Simulation summary

CrBe$_{2}$O$_{4}$ in Pbam by PBE+U → formation energy -2.46 eV/atom
Mo2Ir in Fm-3m by PET-OMat-S (machine-learned potential) → formation energy 0.57 eV/atom
NiAs-type MoN in P6$_{3}$/mmc by PET-MAD-S 1.6 (machine-learned potential) → formation energy -0.51 eV/atom [experiment: MoN (phase not stated): formation enthalpy -17 kcal/mol, or -0.369 eV/atom]
Pd$_{2}$CoFe$_{3}$ in P3m1 by DFT (PBE) (remark: doubtful: it includes the strain energy of another functional's geometry) → formation energy 0.13 eV/atom
AuNaTe4 in P2/c by DFT (PBE) → formation energy -0.26 eV/atom
In$_{2}$ScN$_{3}$ in P3m1 by PW91 (remark: doubtful: it includes the strain energy of another functional's geometry) → formation energy -0.50 eV/atom
Li$_{2}$Ge$_{2}$O$_{5}$ in Ccc2 by DFT (PBEsol) → formation energy -1.93 eV/atom
K2AgTaS4 in Fddd by revPBE → formation energy -1.13 eV/atom
SnZrPb$_{2}$S$_{6}$ in Cm by DFT (PBEsol) → formation energy -0.68 eV/atom
GaSe in P-6m2 by r2SCAN+D3(BJ) → formation energy -0.68 eV/atom [experiment: formation enthalpy -159 kJ/mol, or -0.824 eV/atom (298 K)]
GeGaSbS$_{4}$ in R3m by MACE-MPA-0 (machine-learned potential) (remark: doubtful: it includes the strain energy of another functional's geometry) → formation energy -0.30 eV/atom
Zn$_{2}$Hg$_{2}$Se$_{2}$TeS in P3m1 by PET-MAD-S 1.6 (machine-learned potential) → formation energy -0.48 eV/atom
LiLaCu4Ge4 in P4mm by DFT (r2SCAN) (remark: doubtful: it includes the strain energy of another functional's geometry) → formation energy -0.27 eV/atom
SnHfSr$_{2}$O$_{6}$ in P4/mbm by MS2 (remark: doubtful: it includes the strain energy of another functional's geometry) → formation energy -3.02 eV/atom
Ag2CuIn in Pmm2 by DFT (PBEsol) → formation energy 0.00 eV/atom
TaP$_{4}$ in P4/mmm by DFT (PBEsol) → formation energy -0.28 eV/atom
GaScAs$_{2}$ in R$\bar{3}$m by PET-MAD-S 1.6 (machine-learned potential) → formation energy -0.66 eV/atom
Cs$_{2}$SeBr$_{6}$ in Fm$\bar{3}$m by DFT (PBE) (remark: doubtful: it includes the strain energy of another functional's geometry) → formation energy -1.06 eV/atom
CuGaRbAs$_{2}$ in P$\bar{4}$m2 by DFT (LDA) → formation energy -0.19 eV/atom
LuLaMgO$_{4}$ in I4mm by DFT (PBEsol) → formation energy -3.17 eV/atom
MgGe$_{2}$ZnO$_{4}$ in P3m1 by SevenNet-l3i5 (machine-learned potential) → formation energy -1.33 eV/atom
Ti$_{2}$NaCSb in P4/mmm by MACE-MPA-0 (machine-learned potential) → formation energy -0.17 eV/atom
InAl$_{2}$N$_{3}$ in Immm by SevenNet-0+D3(BJ) (machine-learned potential) → formation energy -0.73 eV/atom
ReWTe$_{4}$ in Cm by PET-MAD-S 1.6 (machine-learned potential) (remark: doubtful: it includes the strain energy of another functional's geometry) → formation energy 0.01 eV/atom